crystal; symmetry; case; theory; remark; result; expt.
Sc-doped layered hexagonal AlN (25% of cation sites, layers held flat); -; in-plane lattice fixed to that of wurtzite (0001) at -3% biaxial strain, one Al36Sc12N48 special quasirandom structure; DFT (LDA); not checked against measurements; "a 3.107 Å; lattice constant c 4.538 Å"; -
polar orthorhombic (Pca21) Hf0.5Zr0.5O2 with Lu on 6.25% of the cation sites and Ta on 6.25% of the cation sites; -; stress-free, one quasi-random Hf14Zr14Lu2Ta2O64 cell; DFT (r2SCAN); not checked against measurements; "a 5.267 Å; cell parameter b 5.053 Å; lattice constant c 5.081 Å"; -
Sc-substituted ZnO in the rocksalt structure (cation-site occupancy: 4.17% Sc, 2.08% compensating vacancies); -; fully relaxed Zn45Sc2O48 supercell, one special quasi-random structure; r2SCAN+rVV10; -; a 4.260 Å; -
wz-AlN with a cation-site Sc concentration of 41.7%; -; (0001) film, +3% epitaxial strain, one Al28Sc20N48 SQS supercell; DFT (r2SCAN); not checked against measurements; "a 3.406 Å; lattice constant c 4.728 Å"; -
Ge-doped polar orthorhombic Hf0.5Zr0.5O2 (Pca2₁) with Ge on 6.25% of cation sites; -; (001) film, +1% epitaxial strain, one Hf15Zr15Ge2O64 SQS supercell; DFT (LDA); not checked against measurements; "a 5.266 Å; cell parameter b 5.027 Å; lattice constant c 4.971 Å"; -
wurtzite GaN with Gd on 33.3% of the cation sites; -; (0001) film at -1% biaxial strain, one quasi-random Ga32Gd16N48 cell; DFT (LDA); not checked against measurements; "a 3.339 Å; lattice constant c 5.355 Å"; -
wurtzite GaN with Li on 12.5% of the cation sites and Si on 25% of the cation sites; -; stress-free, one quasi-random Ga30Si12Li6N48 cell; hybrid DFT (HSE06); not checked against measurements; "a 3.121 Å; lattice constant c 5.070 Å"; -
zinc blende AlN with Lu on 16.7% of the cation sites; -; stress-free, one quasi-random Al40Lu8N48 cell; r2SCAN+rVV10; not checked against measurements; a 4.486 Å; -
In-doped rutile TiO2 with 2 In replacing Ti and 2 interstitial H per 8 formula units; -; lowest arrangement found, stress-free, space group Ima2, the ideal rutile cell's axes a ≤ b; r2SCAN+rVV10; not checked against measurements; "lattice constant a 4.710 Å; unit-cell edge length b 4.710 Å; lattice parameter c 3.058 Å; cell volume per formula unit 33.87 Å3; maximum deviation of the cell angles from 90° 3.1 °"; -
perovskite KTaO3; -; (001) film at +1% biaxial strain, space group Amm2, pseudocubic axes a ≤ b; DFT-PBEsol; not checked against measurements; "lattice constant a 4.027 Å; unit-cell edge length b 4.027 Å; lattice parameter c 3.970 Å; cell volume per formula unit 64.37 Å3; average bond angle at the anions bridging octahedra 176.0 °"; -
wz-Al0.67Sc0.33N with a cation-site Ga concentration of 50%; -; fully relaxed Ga24Sc16Al8N48 supercell, one special quasi-random structure; DFT (LDA); -; "a 3.260 Å; lattice constant c 5.101 Å"; -
B2 ScZn; Pm-3m; -; RPBE; -; lattice constant a 3.392 Å; a = 3.35 Å (CsCl type, 298 K)
wz-AlN with a cation-site Nd concentration of 33.3%; -; fully relaxed Al32Nd16N48 supercell, one special quasi-random structure; hybrid DFT (HSE06); not checked against measurements; "a 3.374 Å; lattice constant c 5.324 Å"; -
TiO2 (anatase, 16 f.u.) with 2 of the Ti sites occupied by Y and 1 of the O sites vacant; -; space group P1, fully optimized lattice, most stable atomic arrangement found, axes referred to ideal anatase with a ≤ b; r2SCAN+rVV10; "not checked against measurements; the anatase cell is probably only metastable"; "lattice constant a 3.807 Å; unit-cell edge length b 3.808 Å; lattice parameter c 9.915 Å; cell volume per formula unit 35.94 Å3; maximum deviation of the cell angles from 90° 0.2 °"; -
wz-GaN with a cation-site Sc concentration of 33.3%; -; (0001) film, 0% epitaxial strain, one Ga32Sc16N48 SQS supercell; DFT-PBEsol; not checked against measurements; "a 3.299 Å; lattice constant c 5.192 Å"; -
wurtzite AlN co-doped with Zn (12.5% of cation sites) and Mo (4.17% of cation sites); -; fully relaxed Al40Zn6Mo2N48 supercell, one special quasi-random structure; DFT (r2SCAN); not checked against measurements; "a 3.145 Å; lattice constant c 5.020 Å"; -
layered hexagonal (held flat) Al0.75Sc0.25N with Zn on 8.33% of the cation sites and Si on 8.33% of the cation sites; -; stress-free, one quasi-random Al28Sc12Si4Zn4N48 cell; DFT (r2SCAN); not checked against measurements; "a 3.393 Å; lattice constant c 4.286 Å"; -
wurtzite GaN with Sb on 16.7% of the cation sites; -; stress-free, one quasi-random Ga40Sb8N48 cell; DFT-PBEsol; not checked against measurements; "a 3.260 Å; lattice constant c 5.274 Å"; -
fcc aluminum; -; -; DFT-PBEsol; -; lattice constant a 4.0147 Å; a = 4.05 Å (298 K, 99.996% purity)
Hf0.5Zr0.5O2:Gd (Pca2₁, 6.25% cation-site substitution, 1.56% of O sites vacant for charge balance); -; (111) film, -3% epitaxial strain, one Hf15Zr15Gd2O63 SQS supercell; DFT (r2SCAN); not checked against measurements; "a 5.209 Å; cell parameter b 5.027 Å; lattice constant c 5.082 Å"; -
wurtzite ZnO with Mg on 33.3% of the cation sites; -; stress-free, one quasi-random Zn32Mg16O48 cell; r2SCAN+rVV10; not checked against measurements; "a 3.239 Å; lattice constant c 5.157 Å"; -
layered hexagonal (held flat) GaN with Ti on 12.5% of the cation sites and compensating vacancies on 4.17% of the cation sites; -; stress-free, one quasi-random Ga40Ti6N48 cell; DFT-PBEsol; not checked against measurements; "a 3.328 Å; lattice constant c 4.620 Å"; -
polar orthorhombic (Pca21) Hf0.5Zr0.5O2 with Be on 3.12% of the cation sites and compensating vacancies on 1.56% of the O sites; -; (111) film at 0% biaxial strain, one quasi-random Zr16Hf15BeO63 cell; DFT (LDA); not checked against measurements; "a 5.192 Å; cell parameter b 5.002 Å; lattice constant c 5.026 Å"; -
Hf0.5Zr0.5O2:(Sc,P) in the polar Pca2₁ phase, on 3.12% and 3.12% of cation sites respectively; -; fully relaxed Hf15Zr15ScPO64 supercell, one special quasi-random structure; DFT (LDA); not checked against measurements; "a 5.202 Å; cell parameter b 4.993 Å; lattice constant c 5.020 Å"; -
CdHf; P4/nmm; -; DFT (r2SCAN); -; "lattice constant a 3.059 Å; lattice parameter c 9.104 Å"; -
zinc blende GaN with Mg on 12.5% of the cation sites and Ti on 12.5% of the cation sites; -; stress-free, one quasi-random Ga36Mg6Ti6N48 cell; r2SCAN+rVV10; not checked against measurements; a 4.526 Å; -
TiO2:Zr (rutile, 1 Zr_Ti in 8 f.u.); -; fully strained epitaxial (110) film on SnO2, monoclinic Cm phase, ideal rutile axes, a ≤ b; DFT (LDA); "not checked against measurements; functionals give different space groups; for one orientation of the dopants"; "lattice constant a 4.575 Å; unit-cell edge length b 4.575 Å; lattice parameter c 3.192 Å; cell volume per formula unit 33.31 Å3; maximum deviation of the cell angles from 90° 4.3 °"; -
layered hexagonal GaN alloyed with Ca and Ta (4.17% and 2.08% of the cation sublattice, respectively), flat layers imposed; -; fully relaxed Ga45Ca2TaN48 supercell, one special quasi-random structure; r2SCAN+rVV10; not checked against measurements; "a 3.339 Å; lattice constant c 4.683 Å"; -
a (110) superlattice of rutile TiO2 and ZrO2; -; 2 and 1 cation planes in turn, stress-free, space group P-1, the ideal rutile cell's axes a ≤ b; DFT-PBEsol; "not checked against measurements; the rutile cell can't hold a distortion that may lower it"; "lattice constant a 4.708 Å; unit-cell edge length b 4.721 Å; lattice parameter c 3.068 Å; cell volume per formula unit 34.07 Å3; maximum deviation of the cell angles from 90° 1.8 °"; -
InMgLi2; Fm-3m; -; DFT-PBEsol; -; lattice constant a 6.6353 Å; -
bcc tungsten; -; -; RPBE; -; lattice constant a 3.1972 Å; a = 3.165 Å (powder, X-ray diffraction standard value)
Ca-Si codoped zincblende AlN with 16.7% and 16.7% of the cations replaced, respectively; -; fully relaxed Al32Ca8Si8N48 supercell, one special quasi-random structure; DFT (r2SCAN); not checked against measurements; a 4.473 Å; -